Simulation summary

* ordered Sn0.2Si0.8C (space group I-4m2, #119), at a pressure of 5 GPa: PBEsol volume 11.1 Å³/atom
* SrPbTi2O6 (space group P4/mmm), +2.4% biaxial strain in the (001) plane: PET-OMAD-S (machine-learned potential) volume 12.3 Å³/atom
* AlN (space group P63/mmc): GLLB-SC calculated band gap 4.06 eV [experiment: AlN (2H, P63mc): band gap 6.2 eV (direct)]
* Ru-Ir-Co compound RuIrCo (space group P3m1, #156): SevenNet-l3i5 (machine-learned potential) volume 13.4 Å³/atom
* hafnium zirconium titanium silicide (HfZr2TiSi4) (space group Pm, #6), +3% biaxial strain in (001), no Poisson relaxation: WC density of states within about 0.2 eV of the Fermi level 0.296 states/eV per atom
* NbW3S5Se3 (space group Pm, #6), under biaxial strain of +1.5% in the (001) plane: GFN1-xTB (tight binding) density of states within about 0.4 eV of the Fermi level 0.365 states/eV per atom
* half-Heusler MnPtSn, under biaxial strain of -2% in the (111) plane: SevenNet-0 (machine-learned potential) energy relative to the unstrained cell 5.172 meV/atom, mean in-plane stress, positive in tension -2.038 GPa
* indium gallium aluminum oxide (InGaAl2O6) (space group Cm, #8), under biaxial strain of +4.5% in the (010) plane: mBJ calculated smallest direct gap 4.133 eV
* VMoN2 (space group Pmm2): MACE-MPA-0 (machine-learned potential) formation energy -0.68 eV/atom
* AuPdSn2 (space group P3m1): SCAN density of states within about 0.4 eV of the Fermi level 0.359 states/eV per atom
* ordered W0.75Mo0.25S2 (space group Pmm2, #25): MACE-MPA-0+D3(BJ) (machine-learned potential) formation energy -0.97 eV/atom
* strontium barium titanium oxide (SrBaTi2O6) (space group P4/mmm, #123), under biaxial strain of -2% in the (001) plane: r2SCAN+D3(BJ) electron effective mass 0.61 m_e
* ordered Mo0.5W0.5Te2 (space group P-6m2, #187): rVV10 elastic constant C33 50.43 GPa, elastic constant C44 16.86 GPa, Poisson's ratio (Hill average) 0.221
* In2PAs (space group Cm): PBE (remark: doubtful) elastic Debye temperature 253.8 K
* ordered Cs0.75Rb1.25O (space group Cm, #8), ordered Cm structure with 42% unlike-atom pairs: PBEsol energy relative to the Cm order with 58% unlike pairs 0.537 meV/atom
* AlSb (space group F-43m), -0.8% biaxial strain in the (001) plane: TPSS volume 29.7 Å³/atom [experiment: unstrained AlSb (F-43m): volume 28.86 Å³/atom (diffraction)]